Computed values

Sn2SeTe (Amm2); PBE+rVV10L; volume 29.2 Å³/atom
wurtzite AlSb, +2.4% biaxial strain in the (0001) plane, other dimensions held; DFT-PBE; energy relative to the unstrained cell 12.54 meV/atom; mean in-plane stress, positive in tension 2.659 GPa
Fe-Co-Pt compound Fe2Co3Pt3 (P4mm); DFT-PBEsol; density 14.46 g/cm³; mean distance to the nearest neighbour 2.514 Å; lattice constant a 3.736 Å; lattice constant c 7.185 Å; mean distance from the Pt site to its 12 nearest neighbours 2.667 Å
chromium manganese selenide CrMnSe2 (P-3m1); DFT-PBE (remark: not the ground state); net moment 1.88 μB/atom
ordered Si0.125Ge0.875 (P-43m), -0.5% biaxial strain in the (001) plane; B3PW91; calculated smallest direct gap 1.072 eV
alpha-cristobalite SiO2 (P4_12_12), -1% uniaxial strain along [001]; DFT-PBEsol (remark: without LO-TO splitting); top optical phonon 1180 cm-1; vs measured: unstrained SiO2 (P41212): highest zone-centre phonon 1196 cm⁻¹ (powder, infrared spectroscopy)
ordered ZnS0.6Se0.4 (R3m), +4.5% shear strain between [11-20] and [1-100]; PBE0; calculated smallest direct gap 3.186 eV
cobalt zinc telluride CoZnTe2 (R3m); DFT-PBEsol; net moment 0.38 μB/atom
PbSi4C5 (R3m); HSE06+D3(BJ); calculated smallest direct gap 1.863 eV
Ge3C (P3m1); DFT-PBE; density of states within about 0.2 eV of the Fermi level 0.120 states/eV per atom
strontium chromium cobalt oxide Sr2CrCoO6 (P4/mmm); WC; calculated band gap 0.00 eV
ZnCdIn4Se8 (C2), +1% uniaxial strain along [001], other dimensions held; DFT (LDA); hole mass (harmonic mean over directions) 0.257 m_e
lanthanum bismuth aluminum oxide LaBiAl2O6 (I-42m), +1.5% uniaxial strain along [100]; LAK; calculated band gap 3.31 eV
indium telluride InTe, two-dimensional crystal, on the lattice of InSe; PBE0@PBE; calculated band gap 2.86 eV
CsGaF4 (I-4m2); DFT (LDA); volume 17.8 Å³/atom
Cs4CrSbO5 (Cm); PBE+U; largest spin moment on one atom 2.880 μB